Simulation summary

Task: estimate the LDA (VWN) result for Mn1 S6 Sn1 Ta1 (P3m1).
Answer: net spin moment 0.33 Bohr magnetons per atom

Q: What does MACE-MPA-0 (machine-learned potential) give for Rh2PtNiAl4 (R-3m) (+1.5% shear strain between [1-100] and [0001])?
A: The strain energy is 0.428 meV atom⁻¹ and the stress in shear is 0.683 GPa.

Task: estimate the r2SCAN meta-GGA result for Al2 As2 Ga1 P1 (P3m1) ((0001) in-plane biaxial strain of +1.2%).
Answer: relative change in the (0001) interplanar spacing -0.562 %

Q: What does HSEsol give for CrB-type YGe (Cmcm) (-1.6% biaxial strain in the (001) plane) (remark: without LO-TO splitting)?
A: The ω_max(Γ) is 232 1/cm.

Q: What does r2SCAN meta-GGA give for Li3 S4 Sb1 (P-43m) ((001) in-plane biaxial strain of +0.5%)?
A: The strain energy is 0.138 meV atom⁻¹ and the average in-plane stress (σxx + σyy)/2 (tensile > 0) is 0.201 GPa.

Task: estimate the r2SCAN meta-GGA result for BaSrCa2Cu (P4/mmm).
Answer: formation energy from the elements 0.01 eV per atom

Task: estimate the DFT (PBEsol) result for Ba1 S2 (Immm) (remark: without LO-TO splitting).
Answer: ω_max(Γ) 470 1/cm
In experiments on Ba1 S2 (C2/c), the highest zone-centre phonon is 474 cm⁻¹ (nanostructure, Raman).

Task: estimate the vdW-DF-cx result for Cu3 Ir4 (R3).
Answer: density of states within about 0.2 eV of the Fermi energy 0.982 states/eV per atom

Task: estimate the r2SCAN+rVV10 result for stannite-type CuMn2InSe4 (I-42m) (-2.25% biaxial strain in the (001) plane).
Answer: net spin moment 0.00 Bohr magnetons per atom

Task: estimate the r2SCAN meta-GGA result for Rb2Cd2SnTe4 (C2/m).
Answer: theoretical minimum direct band gap 1.420 eV

Task: estimate the HSE06 hybrid DFT result for NiAs-type ScTe (P63/mmc) (+2% biaxial strain in the (11-20) plane).
Answer: density of states within about 0.2 eV of the Fermi energy 0.545 states/eV per atom, average Fermi velocity 4.613 10⁵ m/s, strain energy 7.898 meV atom⁻¹ and average in-plane stress (σxx + σyy)/2 (tensile > 0) 2.394 GPa

Q: What does vdW-DF-cx give for V2AlC MAX phase?
A: The density of states within about 0.2 eV of the Fermi energy is 0.563 states/eV per atom.

Q: What does SevenNet-0 (machine-learned potential) give for ordered LiCaBr2.5Cl0.5 (P1)?
A: The transverse sound velocity vt of the polycrystalline aggregate is 1.625 km s⁻¹ and the Debye temperature from elastic wave velocities is 177.1 K.

Task: estimate the MACE-MPA-0 (machine-learned potential) result for Mo1 O6 Rb1 S1 (P312).
Answer: GH 21.98 GPa, Young's modulus E in the Hill approximation 57.96 GPa, second-order elastic constant C11 147.2 GPa, second-order elastic constant C12 93.33 GPa, second-order elastic constant C13 13.47 GPa and second-order elastic constant C33 50.88 GPa

Task: estimate the DFT (PBEsol) result for Au2 Ba1 Ga2 Hf1 (P-6m2).
Answer: product of resistivity and electron mean free path in the ab plane 20.14 10⁻¹⁶ Ω m², c-axis resistivity–mean free path product 29.11 10⁻¹⁶ Ω m², Poisson's ratio (Voigt–Reuss–Hill average) 0.301, longitudinal wave speed cL in a polycrystal 3.540 km s⁻¹, transverse sound velocity vt of the polycrystalline aggregate 1.889 km s⁻¹ and Debye temperature from elastic wave velocities 223.4 K

Q: What does PET-MAD-S 1.6 (machine-learned potential) give for ordered Ge0.8Sn0.2S0.2Se0.8 (R3m) (+1.5% uniaxial deformation along [1-100])?
A: The lowest optical phonon frequency at Γ (imaginary shown as negative) is 36.84 1/cm.

Task: estimate the HSEsol+SOC result for In1 Sb1 Sn1 (P63mc) (-1.2% uniaxial deformation along [0001]).
Answer: theoretical Eg 0.00 eV

Task: estimate the DFT (PBEsol) result for Al1 B4 Mo1 (P6/mmm) (-2.4% [1-100] uniaxial strain, lateral dimensions fixed) (remark: without LO-TO splitting).
Answer: ω_max(Γ) 961 1/cm

Q: What does PBEsol+SOC give for eta-Mn3N2 (I4/mmm) (-2.4% uniaxial deformation along [001])?
A: The net spin moment is 0.00 Bohr magnetons per atom.

Task: estimate the PET-MAD-S 1.6 (machine-learned potential) result for Al1 Pt4 Ti1 (Cmmm) (+3% (001) biaxial strain, out-of-plane dimension fixed) (remark: without LO-TO splitting).
Answer: ω_max(Γ) 341 1/cm

Task: estimate the DFT (PBEsol) result for Au1 Sb1 Sr1 (F-43m).
Answer: volume per atom 27.7 Å^3/atom
Experimentally, Au1 Sb1 Sr1 (P63/mmc) has a volume of 27.40 Å³/atom (diffraction).

Q: What does DFT (PBEsol) give for Hg3 S1 Se1 Te1 (Cm)?
A: The bulk elastic modulus is 50 GPa.

Task: estimate the HSE06 hybrid DFT result for B1 K1 N2 Na2 (I4/mmm).
Answer: theoretical minimum direct band gap 3.469 eV

Q: What does DFT-LDA give for Al2 Co3 Ga1 (P-3m1)?
A: The theoretical Eg is 0.00 eV.